{"formula": "O6 Pb2 Ti1 Zr1", "sg": "#25", "xc": "SevenNet-0 (machine-learned potential)", "remark": "without LO-TO splitting", "top zone-centre optical mode [1/cm]": 714}
{"formula": "B2 AuZn", "sg": "#221", "case": "(001) in-plane biaxial strain of -3.6%, no out-of-plane cell relaxation", "xc": "PBEsol", "remark": "without LO-TO splitting", "top zone-centre optical mode [1/cm]": 184}
{"formula": "Ag4 Cd1 La2 Tl1", "sg": "#123", "xc": "r2SCAN", "remark": "without LO-TO splitting", "top zone-centre optical mode [1/cm]": 135}
{"formula": "Li1 S6 W3", "sg": "#164", "xc": "GFN1-xTB (tight binding)", "remark": "without LO-TO splitting", "top zone-centre optical mode [1/cm]": 393}
{"formula": "CoIr3Si4", "sg": "Pm", "xc": "PET-OMat-S (machine-learned potential)", "remark": "without LO-TO splitting", "top zone-centre optical mode [1/cm]": 457}
{"formula": "hcp Co", "sg": "#194", "case": "+1.2% (0001) biaxial strain", "xc": "r2SCAN", "remark": "doubtful: the result may have an error that comes from the set-up or the analysis; without LO-TO splitting", "top zone-centre optical mode [1/cm]": 121}
{"formula": "Cd1 Mg1 Te2", "sg": "#115", "case": "ε = +2.4% along [001], all other strain components zero", "xc": "SevenNet-l3i5 (machine-learned potential)", "remark": "without LO-TO splitting", "top zone-centre optical mode [1/cm]": 220}
{"formula": "NiAs-type SnCu", "case": "ε = +1% along [0001], all other strain components zero", "xc": "PBEsol", "remark": "without LO-TO splitting", "top zone-centre optical mode [1/cm]": 225}
{"formula": "alpha-Al2O3", "xc": "PBEsol", "remark": "without LO-TO splitting", "top zone-centre optical mode [1/cm]": 734, "measured": "highest zone-centre phonon = 751 cm⁻¹ (corundum, ceramic, Raman backscattering)"}
{"formula": "Cr3 N4 Ta3", "sg": "#99", "xc": "PET-OMat-S (machine-learned potential)", "remark": "without LO-TO splitting", "top zone-centre optical mode [1/cm]": 665}
{"formula": "epsilon-Ti2N", "case": "[100] axis strained uniaxially by -3%", "xc": "GFN1-xTB (tight binding)", "remark": "without LO-TO splitting", "top zone-centre optical mode [1/cm]": 332}
{"formula": "S2 W1", "case": "2D sheet, +0.5% in-plane uniaxial strain perpendicular to the shortest lattice vector", "xc": "MACE-MPA-0+D3(BJ) (machine-learned potential)", "remark": "without LO-TO splitting", "top zone-centre optical mode [1/cm]": 427}
{"formula": "Al4 As1 Sb3", "sg": "#215", "xc": "PBE", "remark": "without LO-TO splitting", "top zone-centre optical mode [1/cm]": 344}
{"formula": "Hg3 Se1 Te5 Zn3", "sg": "#156", "xc": "MACE-MPA-0+D3(BJ) (machine-learned potential)", "remark": "without LO-TO splitting", "top zone-centre optical mode [1/cm]": 180}
{"formula": "In1 Li1 Te2", "sg": "#115", "xc": "PBE", "remark": "without LO-TO splitting", "top zone-centre optical mode [1/cm]": 316}
{"formula": "ZrGeSiO6", "sg": "P2", "xc": "rigid-ion Morse (force field)", "remark": "without LO-TO splitting", "top zone-centre optical mode [1/cm]": 1073}
{"formula": "Ta3CrVC5", "sg": "R3m", "xc": "PET-OMat-S (machine-learned potential)", "remark": "without LO-TO splitting", "top zone-centre optical mode [1/cm]": 655}
{"formula": "S2 Sn1 Te2 W1", "sg": "#44", "xc": "SevenNet-l3i5 (machine-learned potential)", "remark": "doubtful: it relaxed to a cell whose proportions differ from the given one's by over 8%; without LO-TO splitting", "top zone-centre optical mode [1/cm]": 380}
{"formula": "Al2 Co1 Cu1", "sg": "#123", "xc": "WC", "remark": "without LO-TO splitting", "top zone-centre optical mode [1/cm]": 364}
{"formula": "Mo1 S2", "case": "2D sheet, at the lattice parameters of MoSe2", "xc": "PBEsol", "remark": "without LO-TO splitting", "top zone-centre optical mode [1/cm]": 452}
{"formula": "antiperovskite Sr3SnO", "sg": "Pm-3m", "xc": "PET-MAD-S 1.6 (machine-learned potential)", "remark": "without LO-TO splitting", "top zone-centre optical mode [1/cm]": 256}
{"formula": "Bi1 Sb1", "sg": "#160", "xc": "rVV10", "remark": "without LO-TO splitting", "top zone-centre optical mode [1/cm]": 123}
{"formula": "cubic perovskite PbSnO3", "sg": "#221", "xc": "SevenNet-l3i5 (machine-learned potential)", "remark": "without LO-TO splitting", "top zone-centre optical mode [1/cm]": 624}
{"formula": "ZrS2", "sg": "Fm-3m", "xc": "PBEsol", "remark": "without LO-TO splitting", "top zone-centre optical mode [1/cm]": 270, "measured": "ZrS2 (1T trigonal (phase I), P-3m1): highest zone-centre phonon = 332.7 cm⁻¹ (powder, Raman scattering)"}